Calculated properties

[B3LYP] F7PSn [P-1]: calculated direct band gap = 6.762 eV
[DD-r2SCANH] chalcopyrite AgAlTe2, at 3 GPa: calculated direct band gap = 2.516 eV [measured: AgAlTe2 (chalcopyrite, I-42d) at ambient pressure: band gap = 2.27 eV (direct)]
[PBEsol+D3(BJ)] C4H3IN2 [Pnma] (remark: doubtful: the cells may differ in a second way, such as a distortion that only some of them made, so their differences needn't come from the stated change): calculated direct band gap = 2.784 eV
[HSE] O6Pb2ScTa [I4/m]: calculated direct band gap = 3.481 eV, relative energy vs. the Fm-3m polymorph = -13.86 meV atom⁻¹
[HSE] SeSnTe, sheet, +1% biaxial strain in its plane: calculated direct band gap = 0.924 eV
[HSE] ScN [P42/mnm], on the lattice of GaN: calculated direct band gap = 2.794 eV, harmonic average of the effective mass of holes over crystal directions = 1.380 m0 [measured: unstrained ScN (rock-salt, Fm-3m): smallest direct gap = 2.1 eV]
[HSEsol] MgSc2HfO6 [P-6m2]: calculated direct band gap = 2.122 eV
[rVV10] C3H6NSb [C2/c], at 4 GPa: calculated direct band gap = 3.178 eV
[r²SCAN] Bi2N2OSTh4 [C222], +1.5% biaxial strain in the (100) plane: calculated direct band gap = 0.460 eV
[HSE06+D3(BJ)] C2H18CdN2O12S2 [P-1], at 1.5 GPa: calculated direct band gap = 6.801 eV, harmonic average of the effective mass of holes over crystal directions = 3.445 m0
[r2SCAN+D3(BJ)] bromoform (CHBr3) [P63], at 2 GPa: calculated direct band gap = 3.794 eV
[HSE] NOTa [C2/m], -0.8% biaxial strain in the (100) plane: calculated direct band gap = 3.592 eV, energy relative to the unstrained structure = 2.168 meV atom⁻¹, mean in-plane normal stress in the tension-positive convention = -3.063 GPa [measured: unstrained NOTa (C2/m): smallest direct gap = 2.59 eV (powder, optical)]
[DD-RSH-CAM] Al3GaSe8Sr2 [Pm], on the lattice of Ba2Al3GaSe8: calculated direct band gap = 4.230 eV
[HSE06+D3] C8H26Al2N4 [P-1], at 1.5 GPa: calculated direct band gap = 5.212 eV
[revTPSS] tetragonal AuBr3Cs perovskite [I4/mmm], -2.4% biaxial strain in the (001) plane, other dimensions held: calculated direct band gap = 0.385 eV [measured: unstrained AuBr3Cs (I4/mmm): band gap = 1.6 eV]
[HSE12s] NbSe12Sn2Ta3 [P1]: calculated direct band gap = 1.138 eV
[PBEsol0] GeS8Sc4Sn [R3m]: calculated direct band gap = 2.316 eV
[HISS+SOC] HfO2 [Pca21]: calculated direct band gap = 7.256 eV [measured: HfO2 (monoclinic, P21/c): smallest direct gap = 5.61 eV (powder, 300 K, diffuse reflectance)]
[SCAN+rVV10] C10H10Cl2HgN6O2 [P-1]: calculated direct band gap = 2.634 eV
[SCAN] Ca3N3Si [R-3]: calculated direct band gap = 0.919 eV
[GW (G0W0 from PBE)] F3In2P3Sc2 [C2], +1.5% uniaxial strain along [010]: calculated direct band gap = 1.415 eV
[N12] Ba2OSb2Sr2 [I4/mmm]: calculated direct band gap = 0.344 eV
[DD-RSH-CAM] tetragonal KNbO3, -1% biaxial strain in the (110) plane: calculated direct band gap = 4.712 eV
[HSE] As2BiSbSe2Te4 [Pm]: calculated direct band gap = 0.595 eV
[r2SCAN0] Al4As4SZn [R3m]: calculated direct band gap = 3.242 eV
[DSH] Ge2N8SiSn3 [R3m]: calculated direct band gap = 2.286 eV
[LDA (VWN)] AsPTe3 [C2/m] (remark: doubtful: the gap is so narrow that the bands may be crossed or inverted): calculated direct band gap = 0.177 eV
[optPBE-vdW] MoPt2Se5Te [Cm], +1.5% uniaxial strain along [010], other dimensions held: calculated direct band gap = 0.161 eV
[HISS] I3Y [P63/m]: calculated direct band gap = 3.625 eV
[HSE] CsO2Cl [Cmcm], -1.5% biaxial strain in the (100) plane: calculated direct band gap = 4.627 eV, harmonic average of the effective mass of holes over crystal directions = 2.229 m0, energy relative to the unstrained structure = 0.818 meV atom⁻¹, mean in-plane normal stress in the tension-positive convention = -0.255 GPa
[BEEF-vdW] Ba3RhC3N3 [P63/m], at 4 GPa: calculated direct band gap = 1.051 eV
[HSE12s] Al3BN6Sc2 [R3]: calculated direct band gap = 4.859 eV